Computed values

Compound	Symmetry	Theory	Formation energy [eV/atom]	measured
B2OsTb	Pnma	r2SCAN	-0.63	-
NaAg4F5	I4/m	r2SCAN+rVV10	-1.52	-
COsV2	P6_3/mmc	r2SCAN	-0.47	-
Co2Ge2La	I4/mmm	r2SCAN	-0.54	-
Ca2Co2Cl	P63/mmc	r2SCAN	-0.78	-
monoclinic BLi3N2	-	r2SCAN	-0.96	BLi3N2 (P42/mnm): formation enthalpy -0.9233 eV/atom (high-temperature oxide melt drop solution calorimetry)
BiNa3O6Zn2	C2/m	r2SCAN	-1.57	-
Ba2CuF6	Cmce	r2SCAN+U	-3.46	-